TiO2(B) (C2/m) was studied in GFN1-xTB (tight binding) (remark: doubtful), where its electron band mass equals 2.44 m0. In experiments on TiO2 (anatase, I41/amd), the electron mass is 1 m_e (smallest effective mass, slightly oxygen-deficient).
hexagonal Y-Zn-Pb compound YZnPb (P6₃/mmc) (ε_biax = -2.25% in the (11-20) plane, all other strains zero) was studied in WC, where its density of states N(E) averaged over approximately E_F ± 0.4 eV equals 0.199 states/eV per atom.
MnFe4Pt4Ni (P4mm) was studied in r2SCAN (remark: doubtful: it includes the strain energy of another functional's geometry), where its enthalpy of formation equals -0.31 eV atom⁻¹.
Within r2SCAN, tetragonal Ca-Pd-Cu-Ga compound CaPdCuGa₂ (I-4m2) (at p = 2.5 GPa) is found to have a V/N of 17.9 Å^3/atom.
Within PBEsol, monoclinic GaIn₃S₄Te₂ (Cm) is found to have a V/N of 28.4 Å^3/atom.
monoclinic HfSi₃O₈ (P2/m) was studied in r2SCAN, where its density ρ equals 6.081 g/cm3, its mean nearest-neighbour (NN) spacing equals 1.811 angstrom, its a-axis length equals 4.323 angstrom, its cell length b equals 2.808 angstrom, its cell length c equals 8.789 angstrom and its cell angle beta (conventional cell) equals 90.23 degrees.
hexagonal Hf-Rh-Co-Al compound Hf₃RhCo₂Al₃ (P-62m) was studied in rev-vdW-DF2, where its density of states N(E) averaged over approximately E_F ± 0.2 eV equals 0.627 states/eV per atom.
Within AM05, tetragonal Mo-Mn-Pt-Al compound MoMnPt₄Al₂ (P4mm) (remark: doubtful: it includes the strain energy of another functional's geometry) is found to have an enthalpy of formation of -0.50 eV atom⁻¹.
Within optB88-vdW, β-CrPO4 (Cmcm) (spins alternating (001) planes) is found to have a maximum site-projected spin moment of 2.715 Bohr magnetons. Experimentally, CrPO4 (Cmcm) has an ordered moment of 2.55 μB (for Cr, give or take 0.1, at 5 K, by neutron diffraction, on a powder).
Within r2SCAN, monoclinic Ge₂SSeTe₂ (P2) (same cell size and shape as Sn₂SSeTe₂) is found to have a photon energy at which the absorption coefficient reaches 10 μm⁻¹ of 1.084 eV, a R at 589 nm of 46.86 %, a refractive index n (λ = 589 nm) of 3.005, an optical constant k at λ = 589 nm of 2.565, a refractive index n (λ = 193 nm) of 1.486 and an optical constant k at λ = 193 nm of 1.784.
rhombohedral potassium scandium niobium oxide (KSc₂NbO₆) (R3) was studied in PBEsol (remark: doubtful), where its harmonic mean of the directional hole effective masses equals 1.897 m0.
rhombohedral Ti-V compound Ti₅V₂ (R-3m) was studied in PET-OMat-S (machine-learned potential), where its K_0 equals 110 GPa.